First-principles data

At the r²SCAN level, La6CrSn2S14 (P1) shows an atomic volume of 24.4 Å³ per atom.

At the r2SCAN+U+rVV10 level, Pb5Mn3Cl16 (Cm) shows an atomic volume of 29.2 Å³ per atom.

According to r²SCAN, LaPdPtZn2 (Imm2) has an atomic volume of 19.2 Å³ per atom.

According to r2SCAN+rVV10, K2CePuS4 (P2/m) has an atomic volume of 27.4 Å³ per atom.

According to r²SCAN, Mn2Pd8Sn (C2/m) has an atomic volume of 15.3 Å³ per atom.

At the r²SCAN level, Pd2InBi (P4/mmm) shows an atomic volume of 19.5 Å³ per atom.

According to r²SCAN, AlAm2TaO6 (I4/m) has an atomic volume of 11.8 Å³ per atom.

According to r²SCAN, FePd6Pt5 (Immm) has an atomic volume of 14.9 Å³ per atom.

At the r2SCAN+rVV10 level, CePrBr5 (P21/m) shows an atomic volume of 31.3 Å³ per atom.

At the r²SCAN level, YAc(BO3)2 (C2/c) shows an atomic volume of 12.5 Å³ per atom.

As measured, C6H14Cl3N2NaO8 (P-1) has a volume of 10.90 Å³/atom (200 K, diffraction). At the r2SCAN+rVV10 level, C6H14Cl3N2NaO8 (P-1) shows an atomic volume of 10.4 Å³ per atom.

At the r²SCAN level, LaHfPd6 (P4/mmm) shows an atomic volume of 17.1 Å³ per atom.

According to r²SCAN, thulium pentaphosphide (P21/m) has an atomic volume of 19.9 Å³ per atom.

According to r²SCAN, Ti3NiZn2 (P4mm) has an atomic volume of 14.7 Å³ per atom.

At the r2SCAN+U level, Na3TiF6 (P21/c) shows an atomic volume of 12.6 Å³ per atom.

According to r²SCAN, Ba3ZnIrO6 (C2/c) has an atomic volume of 15.5 Å³ per atom.